r2SCAN meta-GGA run on As1 K1 Zn1 (P6̄m2) finished: NLO coefficient d_powder = 74.2 pm/V, maximum SHG coefficient d for parallel pump and harmonic polarizations = 108 pm/V, Miller's rule coefficient Δ = 0.195 pm/V
r2SCAN+U and HSE06 run on Ag2 F6 Mn1 (P3̄) finished: high-frequency relative permittivity = 3.32, phonon contribution to the static permittivity = 3.62, refractive index = 1.82, linear birefringence = 0.017, reflectance in the transparent region below the gap = 0.085, αe = 12.2 Å³ per formula unit
r2SCAN+rVV10 run on Cs1 Lu1 S2 (R3̄m), at a temperature of 600 K finished: 50% quantile of the κL-weighted phonon frequency distribution = 48 cm^-1, 90% quantile of the κL-weighted phonon frequency distribution = 108 cm^-1
HSE06 hybrid DFT run on MgIn2Te2Se2 (C2) finished: high-frequency relative permittivity = 6.57, refractive index = 2.56, linear birefringence = 0.094, reflectance in the transparent region below the gap = 0.193, αe = 34.5 Å³ per formula unit
r2SCAN+rVV10 run on YAgTeSe (P21) finished: root-mean-square displacement of Ag along one axis at 0 K = 0.053 Å, root-mean-square displacement of Y along one axis at 0 K = 0.043 Å, root-mean-square displacement of Te along one axis at 0 K = 0.040 Å, root-mean-square displacement of Se along one axis at 0 K = 0.045 Å
r2SCAN+rVV10 run on Ga2 I6 Zr1 (R3̄) finished: gravimetric heat capacity at constant volume (298 K) = 0.222 kJ/(kg K)
r2SCAN meta-GGA run on CaPd5As2 (Immm) finished: resistivity temperature coefficient α at 300 K = 0.35 % per K, specific electrical resistance at 77 K = 15 μΩ cm, 300 K resistivity of a 8 nm line along the most conductive of the three axes = 77 μΩ cm, current-weighted electron mean free path at 300 K = 3.1 nm, Drude lifetime τD at T = 300 K = 5.9 fs, Wiedemann–Franz electronic thermal conductivity at 300 K = 9.9 W/(m·K)
r2SCAN meta-GGA run on CaPd4Si2 (P42/mnm) finished: unscreened plasma frequency = 4.6 eV, rms Fermi velocity √⟨v_F²⟩ = 0.50 ×10⁶ m/s, DOS at EF summed over both spin channels = 0.52 per eV per atom, λ = 0.39, transport electron-phonon coupling constant = 0.42, λtr-weighted median phonon energy = 16 meV
r2SCAN+U run on In1 Mg1 O4 V1 (P4₁22), at a temperature of 600 K finished: κL = 8.0 W/(m·K), phonon thermal conductivity of the isotopically pure crystal = 8.0 W/(m·K), polycrystalline lattice thermal conductivity (100 nm grain size) = 5.2 W/(m·K), phonon thermal diffusivity = 2.4 mm²/s, heat capacity at constant volume (Cv) = 3.33 MJ/(m³ K), heat-capacity-weighted anharmonic linewidth (% of frequency) = 2.8
r2SCAN + SOC run on PrAlO3 (Pm-3m), holes finished: Seebeck coefficient at 600 K and a carrier concentration of 1e+18 cm⁻³ = 745 μV/K, Seebeck coefficient at 600 K and a carrier concentration of 1e+19 cm⁻³ = 547 μV/K, Seebeck coefficient at 600 K and a carrier concentration of 1e+20 cm⁻³ = 350 μV/K, Seebeck coefficient at 600 K and a carrier concentration of 1e+21 cm⁻³ = 172 μV/K
r2SCAN meta-GGA run on S4 Sc5 Si1 (I4/m) (remark: without LO-TO splitting) finished: top zone-centre optical mode = 390 cm^-1
r2SCAN + SOC run on Ba2 Bi1 Mg1 Sb1 (Cmc2₁) (remark: The undoped crystal's own electrons and holes change the coefficient by 10 μV/K or more up to 10¹⁸ per cm³ at 900 K, and the second set's often at heavier doping and lower temperature too. Those values hang on the gap, and on giving electrons and holes the same relaxation time. r2SCAN usually makes a gap too narrow. HSE06 gives these bands a gap of 0.82 eV) finished: electrical conductivity per relaxation time σ/τ of the undoped material at 600 K = 0.0034 ×10¹⁸ per Ω m s, electrical conductivity per relaxation time σ/τ of the undoped material at 900 K = 0.064 ×10¹⁸ per Ω m s
r2SCAN meta-GGA run on V2O5 (Pbam) (remark: without LO-TO splitting) finished: top zone-centre optical mode = 1049 cm^-1 [experimental value: V2O5 (layered V2O5 (PDF 41-1426), Pmmn): highest zone-centre phonon 996 cm⁻¹ (powder, operando Raman spectroscopy)]
r2SCAN + SOC run on Ag1 Al1 Cd2 Se4 (I4̄2m), p-type conduction finished: Seebeck coefficient at 300 K and a carrier concentration of 1e+18 cm⁻³ = 579 μV/K, Seebeck coefficient at 300 K and a carrier concentration of 1e+19 cm⁻³ = 385 μV/K, Seebeck coefficient at 300 K and a carrier concentration of 1e+20 cm⁻³ = 217 μV/K, Seebeck coefficient at 300 K and a carrier concentration of 1e+21 cm⁻³ = 109 μV/K
r2SCAN meta-GGA run on Se4 Si1 Zn2 (I4̄2m) (remark: signs depend on the cell's orientation) finished: e14 coefficient = 0.05 C m⁻², e36 coefficient = 0.11 C m⁻²
r2SCAN+rVV10 run on S1 Se2 (C2) finished: average vibrational frequency of the selenium atoms = 130 cm^-1, average vibrational frequency of the sulfur atoms = 228 cm^-1
r2SCAN meta-GGA run on H8 K1 N4 Y1 (C2/c) finished: calculated lowest direct bandgap = 3.37 eV
HSE06 + SOC run on Ga1 La5 Se8 (I4̄), p-type conduction finished: Seebeck coefficient at 900 K and a carrier concentration of 1e+18 cm⁻³ = 668 μV/K, Seebeck coefficient at 900 K and a carrier concentration of 1e+19 cm⁻³ = 470 μV/K, Seebeck coefficient at 900 K and a carrier concentration of 1e+20 cm⁻³ = 273 μV/K, Seebeck coefficient at 900 K and a carrier concentration of 1e+21 cm⁻³ = 87 μV/K
r2SCAN meta-GGA run on SmSbO4 (P21/c) finished: ε(0) = 14.7
r2SCAN meta-GGA run on AgMgF3 (R-3c) (remark: has imaginary modes; without LO-TO splitting) finished: top zone-centre optical mode = 502 cm^-1
r2SCAN meta-GGA run on As1 Ge1 La2 Ni2 (P6̄m2) finished: λ = 0.32, percentage of the electron-phonon coupling constant λ from the three lowest branches = 24 %, critical temperature for superconductivity = 0.00 K, superconducting critical temperature Tc (anisotropic calculation) = 0.00 K, electronic specific heat coefficient γ including electron-phonon enhancement = 8.4 mJ/(K² mol of formula units), DOS at EF summed over both spin channels = 0.45 per eV per atom
r2SCAN+rVV10 run on Cr1 Sb1 Se3 (Pnma), at a temperature of 600 K finished: median free path of the heat carriers = 7.1 nm, median heat-carrier speed = 1.7 km s⁻¹, median lifetime of heat-carrying phonons = 5.0 ps
r2SCAN meta-GGA run on B1 Cu1 S2 (P2₁) finished: shortest B–S bond length = 1.79 Å, shortest Cu–S bond length = 2.25 Å
r2SCAN meta-GGA run on Al1 As2 Li3 Mo2 O14 (P1̄) finished: phonon cutoff frequency = 1001 cm^-1, highest longitudinal-optic mode frequency at the Brillouin zone centre = 1000 cm^-1, average phonon frequency ⟨ω⟩ = 415 cm^-1, Debye characteristic temperature from the first moment of the phonon spectrum = 795 K, largest gap in the phonon spectrum = 97 cm^-1, zero-point energy correction = 77.1 meV atom⁻¹